DFT results

compound & space group & case & experiment & method & result \\
\hline
Y$_3$InO$_6$ (yttrium indium oxide) & R$\bar{3}$ & interstitial Sc atom & - & the study of a defect in DD-RSH-CAM (with r2SCAN's lattice and size correction) & defect's donor level by DD-RSH-CAM, below the conduction-band bottom 1.45 eV; defect's acceptor level by DD-RSH-CAM, above the valence-band top 5.39 eV; defect's deepest level by DD-RSH-CAM, from the nearer band edge 1.95 eV \\
Ni3Ti-type TiPd$_3$(0001) & - & - & - & RPA, on RPBE's structures & adsorption energy of H in the RPA -0.59 eV; adsorption energy of CO in the RPA -1.03 eV; adsorption energy of H less that of CO in the RPA 0.44 eV \\
Ba4Hf3O10 & I4/mmm & - & - & r2SCAN+rVV10 & net moment 0.0 μB per atom \\
Nd-Ir-In compound Nd$_{11}$Ir$_4$In$_9$ & Cmmm & (120) surface & - & DFT (r2SCAN) & surface energy 1.0 J/m² \\
InGa7Se20 & Cm & - & - & rev-vdW-DF2 & density 5.12 g/cm³; energy above competing phases 24 meV/atom \\
Rb4SnO4 & P-1 & - & - & the Bethe-Salpeter equation (on r2SCAN's bands) & binding energy of the lowest singlet exciton by the Bethe-Salpeter equation 0.903 eV; height of the first bright exciton above the lowest singlet 249 meV; separation of the lowest singlet from the first that isn't dark 59 meV; total oscillator strength of the first bright exciton 0.80 per nm³; best-polarised oscillator strength of the first bright exciton 2.4 per nm³; height of the lowest singlet exciton above the lowest triplet 245.4 meV \\
BiInTe (bismuth indium telluride) & P$\bar{3}$m1 & (0001) surface & - & DFT (r2SCAN) & surface energy 0.0 J/m² \\
HgIn$_4$Se$_3$ (mercury indium selenide) & Pmn2$_1$ & - & - & HSEsol & calculated least direct gap 0.24 eV; density 5.85 g/cm³; energy above competing phases 117 meV/atom \\
Ag$_2$InAlO$_4$ (silver indium aluminum oxide) & P$\bar{3}$m1 & - & - & r2SCANh & energy of formation -1.6 eV per atom \\
SnAs3 & R-3m & (0001) surface & - & r2SCAN+rVV10 & work function 4.7 eV \\
K$_2$Cu$_2$ThS$_4$ (potassium copper thorium sulfide) & C2/m & - & - & hybrid DFT (HSE06) & net moment 0.0 μB per atom \\
TlCaBr3 & Cmcm & - & - & r2SCAN+rVV10 & density 5.07 g/cm³; energy above competing phases -22 meV/atom; cohesive energy 3.59 eV/atom \\
GdMnB$_4$ (gadolinium manganese boride) & Pbam & - & volume 9.87 Å³/atom (diffraction) & DFT (r2SCAN) & volume 10 Å³ per atom \\
Sn5Se7 & P21/m & - & - & DD-r2SCANH with spin-orbit coupling & calculated band gap 1.3 eV \\
SrAlSi$_5$O$_2$N$_7$ & P1 & - & - & DFT (r2SCAN) & net moment 0.0 μB per atom \\
BaGa$_2$As$_2$ (barium gallium arsenide) & P2$_1$/c & (20$\bar{1}$) surface & - & r2SCAN+rVV10 & surface energy 0.8 J/m² \\